Computed values

With GGA-PBEsol, we obtain for Fe4CrTa [No. 164] (cell parameters taken from TaMoFe4) (remark: doubtful) a density of states within about 0.4 eV of the Fermi level of 1.385 states/eV per atom, a spin polarisation near the Fermi level of -1.95 % and a largest spin moment on one atom of 1.458 μB.

Calculations on Zn5MgTe6 [No. 156] with MACE-MPA-0 (machine-learned potential) yield an elastic constant C44 of 15.95 GPa, a Poisson's ratio (Hill average) of 0.312, a longitudinal speed of sound in a polycrystal of 3.714 km/s, a transverse speed of sound in a polycrystal of 1.939 km/s and an elastic Debye temperature of 206.4 K.

Calculations on ordered Sn0.5Ge0.5 [No. 12] (ε_biax = -3.6% in the (010) plane) with r²SCAN yield a density of states within about 0.2 eV of the Fermi level of 0.360 states/eV per atom.

With r²SCAN, we obtain for RuLaCa2O6 [No. 2] a magnetic moment of 0.3 μB per atom.

Calculations on Pb2AcNaS4 [No. 66] with GGA-PBEsol (remark: doubtful) yield an electron effective mass of 0.25 electron masses.

Calculations on GaLu4Mg3 [No. 123] with GGA-PBEsol yield a volume of 24 Å³ per atom.

Calculations on GeSc4STe6 [No. 164] with r2SCAN+rVV10 (remark: doubtful: the gap is so narrow that the bands may be inverted) yield a hole mass (harmonic mean over directions) of 0.377 m_e.

Calculations on C12H12Br2Cl2CuN2 [No. 2] (ε_biax = +1.5% in the (001) plane) with PBEsol+DMFT yield a largest lasting moment of a d shell in the paramagnet of 0.207 μB and a largest instantaneous moment of a d shell of 0.492 μB.

With DFT-LDA, we obtain for ordered Mg0.4Hg0.4Zn0.2Te [No. 160] (remark: doubtful: it includes the strain energy of another functional's geometry) a formation energy of -0.3 eV per atom.

Calculations on SnCu2Sb [No. 38] with GGA-PBEsol yield a volume of 18 Å³ per atom.

With SevenNet-l3i5 (machine-learned potential), we obtain for ordered Cd0.875Hg0.125S0.875Se0.125 [No. 160] a shear modulus (Hill average) of 15.33 GPa, a Young's modulus (Hill average) of 41.88 GPa, an elastic constant C11 of 77.01 GPa, an elastic constant C12 of 42.00 GPa, an elastic constant C13 of 37.47 GPa and an elastic constant C33 of 80.46 GPa.

Calculations on Sn2In3AgAu3 [No. 20] with HSE yield a density of states within about 0.4 eV of the Fermi level of 0.325 states/eV per atom.

Calculations on SnPb3S4 [No. 15] (uniaxial strain ∥ [001]: -1.5%, transverse dimensions constant) with PET-OMat-S (machine-learned potential) yield an energy relative to the unstrained cell of 1.703 meV/atom and a uniaxial stress, positive in tension of -1.385 GPa.

With DFT-LDA, we obtain for GeClF3 [Cmc21] (at 3 GPa) (remark: doubtful) a hole mass (harmonic mean over directions) of 2.411 m_e.

With SevenNet-0 (machine-learned potential), we obtain for In5Ag2 [No. 12] (remark: doubtful: it relaxed to a cell whose proportions differ from the given one's by over 8%; without LO-TO splitting) a highest zone-center phonon of 127 cm⁻¹.

Calculations on LiScO2 [No. 194] with GGA-PBEsol (remark: without LO-TO splitting) yield a highest zone-center phonon of 921 cm⁻¹.

With sX-LDA, we obtain for Sn3Cu2Au [No. 194] a density of states within about 0.4 eV of the Fermi level of 0.284 states/eV per atom.

With optB88-vdW, we obtain for VW2Se6 [No. 12] a magnetic moment of 0.1 μB per atom.

Calculations on HfCrN [P4/nmm] with HSE yield a density of states within about 0.2 eV of the Fermi level of 0.330 states/eV per atom.

Calculations on Ni5PdTe6Se2 [No. 160] (at p = 1 GPa) with PBEsol+DMFT yield a computed band gap of 0.0 eV.

Calculations on Ni2CoRu [No. 44] (uniaxially strained by -0.75% along [001]) with GGA-PBEsol yield a longest distance from Co to its first shell of neighbours of 2.532 Å and a mean transverse strain of 0.207 %.

With B1WC, we obtain for SO2 [Aea2] (-1% uniaxial strain along [010]) a computed band gap of 4.4 eV.

Calculations on GaWBa2O6 [No. 225] with r²SCAN yield a density of states within about 0.2 eV of the Fermi level of 0.657 states/eV per atom, a shear modulus (Hill average) of 87.10 GPa, a Young's modulus (Hill average) of 224.4 GPa, an elastic constant C11 of 264.8 GPa, an elastic constant C12 of 132.4 GPa and an elastic constant C44 of 104.7 GPa.

Calculations on Mn4NbZr [No. 216] (moments aligned in the same direction) with GAM yield a density of states within about 0.2 eV of the Fermi level of 0.774 states/eV per atom, a spin polarisation near the Fermi level of 43.16 % and a largest spin moment on one atom of 1.855 μB.

Calculations on SnZnNa2Se4 [No. 121] (at p = 4 GPa) with HSE yield a lattice constant a of 7.373 Å, a lattice constant c of 6.429 Å, a density of 5.188 g/cm³, a mean distance to the nearest neighbour of 2.647 Å, a shortest distance from Sn to its first shell of neighbours of 2.517 Å and a longest distance from Sn to its first shell of neighbours of 2.517 Å.

Calculations on AgAuLa2Mg4 [No. 38] (ordering with Amm2 symmetry, 44% of pairs unlike) with PET-OMat-S (machine-learned potential) yield a volume of 25 Å³ per atom.

Calculations on NbZrI6 [No. 162] with PBEsol+DMFT (remark: doubtful: the result may owe much to the strain of another method's geometry) yield a largest lasting moment of a d shell in the paramagnet of 1.480 μB, a largest instantaneous moment of a d shell of 2.060 μB and a mass enhancement of the quasiparticles of 2.554.

With r²SCAN, we obtain for NbSiC2 [No. 186] a volume of 12 Å³ per atom.

Calculations on scheelite WSrO4 [No. 88] (uniaxially strained by +3% along [110]) with GGA-PBEsol yield a computed smallest direct gap of 4.269 eV.

With r²SCAN, we obtain for ordered Cd0.5Hg0.5S [No. 160] a volume of 26 Å³ per atom.

Calculations on TaSr2NO3 [No. 71] with HSE yield a lattice constant a of 4.004 Å, a lattice constant b of 4.053 Å, a lattice constant c of 12.65 Å, a density of 6.766 g/cm³, a mean distance to the nearest neighbour of 2.144 Å and a shortest distance from N to its first shell of neighbours of 2.026 Å.

Calculations on 21H-SiC (ε_biax = +1.5% in the (0001) plane) with r²SCAN yield a lowest optical phonon at the zone centre (negative if imaginary) of 46.05 cm⁻¹, a mean electronic relative permittivity of 6.671, a long-wavelength refractive index (mean over directions) of 2.583 and a birefringence (extraordinary less ordinary index) of 0.007. In experiments on unstrained SiC (6-layer polytype, P63mc), the size of the birefringence is 0.043 (at 589 nm, Thibault's sodium-light value). In experiments on unstrained SiC (6H, P63mc), the refractive index is 2.58. In experiments on unstrained SiC (phase not stated), the electronic permittivity is 6.7 (approximate).